SrCo2O3 (space group Cmmm), -0.8% biaxial strain in the (010) plane / CHGNet 0.3.0 (machine-learned potential) (remark: doubtful: it relaxed to a cell whose proportions differ from the given one's by over 8%) / volume 13.7 Å³/atom
YLu2ScO6 (space group R3) / PET-OMat-S (machine-learned potential) / volume 14.2 Å³/atom
low-cristobalite GaPO₄ / PET-OMAD-S+D3(BJ) (machine-learned potential) / volume 13.3 Å³/atom; vs experiment: volume = 13.89 Å³/atom (diffraction)
hexagonal NiSe (space group No. 194) / BLYP / volume 16.7 Å³/atom; vs experiment: volume = 15.55 Å³/atom (diffraction)